DFT results

ZnCdCl₄ (C2/m, #12) by r²SCAN+D3(BJ) → average volume per atom 23 A^3/atom
YNiGa4 (Cmcm) by PBE → average volume per atom 17 A^3/atom
rutile (titania), +3% isotropic strain within the (001) plane by PBE → average volume per atom 11 A^3/atom; vs expt.: unstrained TiO2 (P42/mnm): volume = 10.41 Å³/atom (diffraction)
ZrGe3Si2N8 (Pm) by r2SCAN → average volume per atom 12 A^3/atom
Ti₂ZrHfO₈ (I-4, #82), +0.5% isotropic strain within the (001) plane by PBE → average volume per atom 11 A^3/atom
InScSi₂O₇ (C2, #5) by PBEsol → average volume per atom 12 A^3/atom
NbPI (P-6m2), at 1 GPa by rev-vdW-DF2 → average volume per atom 22 A^3/atom
Sn₂NiCo (Pmm2, #25), uniaxial strain ε = +1.2% along [100] by MACE-MPA-0 (machine-learned potential) (remark: doubtful: it relaxed to a cell whose proportions differ from the given one's by over 8%) → average volume per atom 17 A^3/atom